optB88-vdW predicts that AuNi (space group No. 166) has a total magnetic moment per atom of 0.20 μB per atom.

PBE gives AlIrRuTi (space group No. 99) (+3% strain applied along the [001] axis) (remark: doubtful) a strain energy per atom of 12.73 meV atom⁻¹.

LDA predicts that Ru6Si4SrZr (space group No. 191) has a density of states within about 0.4 eV of the Fermi energy of 0.834 states/eV per atom.

PBE predicts that perovskite cesium cadmium fluoride has an atomic volume of 18.9 Å3/atom.

PBE predicts that SrAg4Sb2 (space group R-3m) (on the lattice of SrAg4Bi2) has a mean nearest-neighbour distance of 2.951 Å and an average nearest-neighbor distance at the 10-coordinate Sb site of 3.164 Å.

PBEsol gives Mn3Co6Ga2Si (space group I4/mmm) (+0.5% biaxial strain in the (001) plane) a calculated band gap of 0.00 eV.

vdW-DF-cx predicts that Nb4AsP3 (space group C2) (remark: doubtful: it includes the strain energy of another functional's geometry) has a formation energy from the elements of -0.96 eV per atom.

PBE+D3(BJ) gives Mo4SSe5Te2 (space group P3m1) (P3m1 order with 4% unlike pairs) a density ρ of 7.233 g/cm³, a mean nearest-neighbour distance of 2.542 Å, a lattice constant a of 3.313 Å and a lattice constant c of 25.74 Å.

Stillinger-Weber (force field) predicts that HgSSeZn (space group No. 160) (P = 2 GPa) (remark: without LO-TO splitting) has a highest Γ-point phonon frequency of 437 1/cm.

CHGNet 0.3.0+D3(BJ) (machine-learned potential) gives WMoS4 (space group P-3m1) (-1% biaxial strain in the (0001) plane) an atomic volume of 17.4 Å3/atom.

PBE predicts that 2H-barium manganite (space group No. 194) (P = 4.5 GPa) (remark: not the ground state) has a largest atomic spin magnetic moment of 2.783 μB. Measurements on BaMnO3 (P63/mmc) at ambient pressure find an ordered moment of 1.31 μB (for Mn, 1.7 K, neutron powder diffraction).

PBE predicts that CoAl2 (space group P-3m1) (remark: without LO-TO splitting) has a highest Γ-point phonon frequency of 342 1/cm.